First-principles data

At the r2SCAN level, Mn₂Pd₂Au₅ (space group No. 9) shows a volume of 16.4 Å³/atom.
At the r2SCAN level, KLi₂Ga₂Ge₂ (space group No. 166) shows a volume of 20.6 Å³/atom.
According to r2SCAN, Ti4VRh3 (space group P4/mmm) has a volume of 14.8 Å³/atom.
According to r2SCAN, Tb₃Ni₇B₂ (space group No. 194) has a volume of 13.1 Å³/atom.
According to r2SCAN+U+rVV10, Mn₃Ga₂Br₈ (space group No. 12) has a volume of 29.5 Å³/atom.
According to r2SCAN, barium chromate(VI) (BaCrO₄) (space group No. 63) has a volume of 17.9 Å³/atom. Experimentally, BaCrO4 (Pnma) has a volume of 15.38 Å³/atom (diffraction).
At the r2SCAN+rVV10 level, Cs₂LiBiBr₆ (space group No. 225) shows a volume of 33.9 Å³/atom.
According to r2SCAN, Hf2ZnGa (space group P4/mmm) has a volume of 17.9 Å³/atom.
At the r2SCAN+rVV10 level, Ag₄GaTe₅ (space group No. 87) shows a volume of 24.3 Å³/atom.
According to r2SCAN, Na₃Ca₂TcO₆ (space group No. 12) has a volume of 12.5 Å³/atom.
At the r2SCAN level, PuB4 (space group P4/mbm) shows a volume of 10.2 Å³/atom. When it is measured, the volume is 10.12 Å³/atom (diffraction).
At the r2SCAN level, Na₂NpTiO₆ (space group No. 99) shows a volume of 13.2 Å³/atom.
According to r2SCAN+rVV10, TlCoUSe₃ (space group No. 63) has a volume of 25.8 Å³/atom.
According to r2SCAN+U+rVV10, CsScVBr₆ (space group No. 149) has a volume of 36.2 Å³/atom.
According to r2SCAN, HfSnO₄ (space group No. 88) has a volume of 11.3 Å³/atom.
According to r2SCAN+rVV10, Tl₄UPu₃Te₈ (space group No. 166) has a volume of 35.6 Å³/atom.
According to r2SCAN, Sr₃BiGaO₆ (space group No. 14) has a volume of 15.4 Å³/atom.
According to r2SCAN, Ag₂HgF₈ (space group No. 124) has a volume of 15.0 Å³/atom.
According to r2SCAN, Li4MgRh3O8 (space group R-3m) has a volume of 9.2 Å³/atom.
According to r2SCAN, CaAg₃ (space group No. 194) has a volume of 20.8 Å³/atom.
At the r2SCAN level, Na₆SbF₁₂ (space group No. 148) shows a volume of 14.3 Å³/atom.
At the r2SCAN level, MgZn2MoN4 (space group I-42m) shows a volume of 12.3 Å³/atom.
According to r2SCAN+U, Fr₂LiPuI₆ (space group No. 225) has a volume of 45.2 Å³/atom.
At the r2SCAN+rVV10 level, RbCaAlS3 (space group Cmcm) shows a volume of 26.4 Å³/atom.
At the r2SCAN level, MgAg₄Sb (space group No. 12) shows a volume of 19.0 Å³/atom.
According to r2SCAN+rVV10, indium thiobromide (InSBr) (space group No. 14) has a volume of 26.6 Å³/atom.
According to r2SCAN, Ni₅Cu₇ (space group No. 12) has a volume of 11.0 Å³/atom.
According to r2SCAN, AgNi6S8 (space group R-3) has a volume of 16.2 Å³/atom.
According to r2SCAN, Ba₄SrInAl₅ (space group No. 187) has a volume of 32.3 Å³/atom.
According to r2SCAN, CoGa₃ (space group No. 62) has a volume of 14.3 Å³/atom. Experiment gives CoGa3 (P42/mnm) a volume of 15.60 Å³/atom (diffraction).
According to r2SCAN+rVV10, C17H12I2N2O2 (space group C2) has a volume of 11.1 Å³/atom.
At the r2SCAN+U level, CeV2O5 (space group Cmcm) shows a volume of 11.5 Å³/atom.